DFT results

Crystal; Symmetry; Case; Functional; Remark; Result; experiment
BeHg6Te7; R3; neutral Te vacancy (site 3 of 3), 28-atom cell, from the pure elements; r2SCAN; -; formation energy 1.31 eV; -
HfZr3CN3; P4mm; (1 1 0) slab, thickness t = 11.4 Å; HISS; -; theoretical band gap 0.00 eV; -
wolframite-type GaTaO4; P2/c; Pt substituting for Ga, 1 in 4; LMBJ; -; "theoretical widest gap near the Fermi level 1.380 eV; theoretical gap between filled and empty levels 0.670 eV"; undoped GaTaO4 (P2/c): band gap 4.61 eV (powder, diffuse reflectance)
Fe2Co3; R-3m; (0001) slab, thickness t = 4.0 Å; LDA; -; "density of states within about 0.2 eV of the Fermi level 1.317 states/eV per atom; spin polarisation near the Fermi level -62.19 %; largest spin moment on one atom 2.575 μB; magnetocrystalline anisotropy (positive for an easy axis) 0.108 meV/atom; orbital moment of the most magnetic element 0.056 μB"; -
ScGa3Al2N6; P2; -; RS-DDH; -; theoretical band gap 4.34 eV; -
chalcopyrite AgGaSe2; I-42d; -; LDA; -; "theoretical gap between filled and empty levels 0.159 eV; theoretical widest gap near the Fermi level 0.258 eV"; band gap 1.85 eV (chalcopyrite)
HgTlF6; P-1; -; rev-vdW-DF2; doubtful: the average over energy may be far from the value at the Fermi level itself, and can even change the other way; density of states within about 0.2 eV of the Fermi level 0.620 states/eV per atom; -
orthorhombic ZnSiN2; Pna2_1; substitutional indium on the zinc site (In_Zn), sublattice concentration 1/8; r2SCAN; -; "lattice constant a 5.266 Å; lattice constant b 6.336 Å; lattice constant c 5.079 Å; mean distance from the doped site to its 4 nearest neighbours 2.216 Å; change in volume per atom 3.069 %"; -
AgCu5; P4/mmm; neutral antisite copper on the silver sublattice (Cu_Ag), calculated in a cell of 54 atoms; PBEsol; -; density of states within about 0.4 eV of the Fermi level 0.295 states/eV per atom; -
Ti6Rh7Al16; Fm-3m; Cu substituting for Rh (site 1 of 2), 1 in 7; PBEsol; -; substitution energy 1.39 eV; -
Sc5Ir4In; P4/mmm; -; PET-OMat-S (machine-learned potential); -; volume 18.3 Å³ per atom; -
Sr6Pt2Au; P-31m; -; PET-MAD-S 1.6 (machine-learned potential); -; lowest optical phonon at the zone centre (negative if imaginary) 46.77 cm⁻¹; -
SrMgGe; Pnma; (1 0 0) slab, thickness t = 15.5 Å; PBEsol; -; surface energy 1.13 J/m²; -
Ga7AlAsSb7; R3m; neutral antimony vacancy defect (Vac_Sb) (site 2 of 7), calculated in a cell of 48 atoms; PBEsol; -; "mean outward shift of the defect site's first shell of neighbours -0.703 Å; largest shift of a host atom 1.742 Å"; -
BaSrRhGe; R3m; (11-20) slab, thickness t = 4.3 Å; HSE06; doubtful: it includes the strain energy of another functional's geometry; surface energy 0.54 J/m²; -
HfZr6N7; I4/mmm; -; PBEsol; -; formation energy -1.93 eV per atom; -